r2SCAN run on hexagonal Ag2O (P-3m1), (11-20) surface, 4.6 Å film finished: surface energy = 1.06 J/m²
LDA run on In3P2Sb (P3m1), (11-20)-oriented surface, 8.6 Å thick film (remark: doubtful: it includes the strain energy of another functional's geometry) finished: surface energy = 0.61 J/m²
MACE-MPA-0 (machine-learned potential) run on Hf3SiO8 (Cmmm), (010)-oriented surface, 9.9 Å thick film finished: surface energy = 0.79 J/m²
r2SCAN run on CoAgAl4 (R-3m), (11-20)-oriented surface, 8.3 Å thick film finished: computed band gap = 0.00 eV
HSE06@PBE run on stishovite (silica) (P4_2/mnm), (100)-oriented surface, 14.7 Å thick film finished: computed band gap = 6.68 eV [measured: bulk SiO2 (P42/mnm): optical gap 8.75 eV (single crystal, 290 K, optical absorption threshold)]
PBEsol run on Cs2H4AsPO8 (Pm) finished: highest zone-centre vibration of the computed cell = 2715 cm⁻¹
PBEsol run on WMoSe4, Sb_Se (next to 2 Mo and 1 W) in a sheet, 1 in every 24 substituted finished: work function = 5.16 eV
PBE run on GeSiO4 (P2_12_12), (010)-oriented surface, 9.4 Å thick film finished: electron affinity = 4.25 eV